crystal & symmetry & case & method & remark & result & observed \\
\hline
scheelite-type NaO4I & I41/a & - & PBEsol+D3 & - & heat of formation -0.65 eV atom⁻¹ & formation enthalpy -429.3 kJ/mol (298.15 K) \\
Pb4SSeTe2 & #25 & +1.6% biaxial strain in the (001) plane & hybrid DFT (HSE06) & doubtful: the step to a band edge, which was taken from another method's bands, may not hold here & theoretical smallest direct gap 1.063 eV & - \\
NbSnSSe3 & P3m1 & - & r2SCAN+rVV10 & - & heat of formation -0.58 eV atom⁻¹ & - \\
VMn7C2 & P4/mmm & - & DFT (PBEsol) & doubtful & DOS(E_F) 0.851 states/eV per atom; spin polarisation in the vicinity of the Fermi level -30.25 %; maximum spin magnetic moment on a single atom 2.705 Bohr magnetons & - \\
Cu3O2Se & #187 & at 7.5 GPa & DFT (PBEsol) & - & volume change -5.729 % & - \\
TiSnTaS6 & - & two-dimensional (2D) nanosheet & PET-OMAD-S (machine-learned potential) & - & heat of formation -0.90 eV atom⁻¹ & - \\
LaLuAl2O6 & #121 & - & r2SCAN+rVV10 & - & theoretical energy gap 4.33 eV & - \\
YLuCl6 & - & sheet, +1.5% biaxial strain in its plane & DFT (PBEsol) & - & electron affinity 3.14 eV & - \\
hexagonal lanthanum sesquioxide & #164 & -1.5% biaxial strain in the (0001) plane & DFT (PBEsol) & without LO-TO splitting & highest-frequency Γ mode without LO–TO splitting 442 1/cm & unstrained La2O3 (P-3m1): highest zone-centre phonon 408 cm⁻¹ (single crystal, Raman spectroscopy) \\
alpha-elemental tantalum & - & at 3 GPa & SCAN & - & N(E) within ~0.2 eV of E_F 1.271 states/eV per atom; mean Fermi speed 6.376 10⁵ m/s & - \\
Cu3Se2Te & P3m1 & +1% biaxial strain in the (0001) plane & DFT (PBEsol) & - & out-of-plane strain normal to (0001) -0.605 % & - \\
LaIrIn5 & #123 & - & DFT (r2SCAN) & - & N(E) within ~0.2 eV of E_F 0.304 states/eV per atom & - \\
D022 titanium trialuminide & - & - & DFT (PBEsol) & without LO-TO splitting & highest-frequency Γ mode without LO–TO splitting 350 1/cm & - \\
cubic double perovskite Sr2MnMoO6 & Fm-3m & - & LAK & - & total magnetic moment per atom 0.42 Bohr magnetons per atom & - \\
CdBe2N2 & #164 & - & rSCAN & - & directionally averaged hole effective mass (harmonic mean) 0.640 m0 & - \\
TiTa & #166 & - & DFT (PBEsol) & - & N(E) within ~0.2 eV of E_F 1.497 states/eV per atom; mean Fermi speed 4.180 10⁵ m/s; relative energy vs. the P-3m1 polymorph -9.20 meV/atom & - \\
Sc2GaAlO6 & #187 & - & DFT (LDA) & - & theoretical smallest direct gap 3.543 eV & - \\
Sr2AlTaO6 (strontium aluminum tantalate) & #123 & +1.5% biaxial strain in the (110) plane, other dimensions held & DFT (PBEsol) & doubtful & directionally averaged hole effective mass (harmonic mean) 1.247 m0 & - \\
AlB3N2P2 & #25 & - & PBE+D3(BJ) & - & atomic volume 12.6 Å³/atom & - \\
GaAl4P4As & #160 & - & DFT (PBEsol) & - & lowest Γ-point phonon frequency excluding acoustic modes (imaginary reported as negative) 55.81 1/cm & - \\
Hf2TaC3 & #139 & - & DFT (PBEsol) & - & a 3.218 Å; cell parameter along the c axis 13.62 Å; density 13.51 g/cm^3; average nearest-neighbor distance 2.245 Å & - \\
Nb5MoN6 & #38 & +1% uniaxial strain along [010] & rev-vdW-DF2 & - & N(E) within ~0.4 eV of E_F 0.229 states/eV per atom & - \\
PdCo2 & #15 & - & DFT (PBEsol) & - & N(E) within ~0.2 eV of E_F 0.983 states/eV per atom; spin polarisation in the vicinity of the Fermi level -72.59 %; maximum spin magnetic moment on a single atom 1.770 Bohr magnetons & - \\
BN & F-43m & +3% uniaxial strain along [111] & DFT (r2SCAN) & - & atomic volume 6.0 Å³/atom & unstrained BN (F-43m): volume 5.91 Å³/atom (diffraction) \\
Si2N2O (disilicon dinitride oxide) & #36 & +1% uniaxial strain along [001] & DFT (PBEsol) & - & electron band mass 0.46 m0 & - \\
Y2Mn2O7 & Fd-3m & -1% biaxial strain in the (110) plane & DFT (PBEsol) & - & atomic volume 10.7 Å³/atom & unstrained Y2Mn2O7 (Fd-3m): volume 11.03 Å³/atom (diffraction) \\
Zr3Al3C5 & P63/mmc & - & PET-OMat-S (machine-learned potential) & - & atomic volume 12.3 Å³/atom & - \\
YBi2O4Cl & P4/mmm & - & PBE+U & - & atomic volume 17.2 Å³/atom & volume 16.46 Å³/atom (diffraction) \\
VSi5C6 & #156 & spins ferromagnetic & DFT (PBEsol) & - & atomic volume 10.6 Å³/atom & - \\
InGe2TaO6 & #123 & - & DFT (PBEsol) & - & heat of formation -1.51 eV atom⁻¹ & - \\
Ge2Si3C3Sn2 & #160 & -1% biaxial strain in the (0001) plane & DFT (LDA) & - & strain-induced change in total energy 2.451 meV/atom; half-trace of the in-plane stress tensor (compression negative) -2.508 GPa & - \\
Hg2GeSe4 & #82 & - & CHGNet 0.3.0+D3(BJ) (machine-learned potential) & - & atomic volume 26.4 Å³/atom & volume 25.93 Å³/atom (diffraction) \\